First-principles data

## AlB2-type MnB2 (P6/mmm)
vdW-DF3-opt2 results
Mn spin moment: 2.15 Bohr magnetons
experimental value: ordered moment 2.6 μB (for Mn, 77 K)

## Ni3(BO3)2 kotoite
r2SCAN+D4 results
cell parameter a: 4.457 Å
length of lattice vector b: 5.403 Å
c-axis lattice parameter: 8.243 Å
experimental value: a = 4.459, b = 5.396, c = 8.297 Å (diffraction, on the paper's own axes)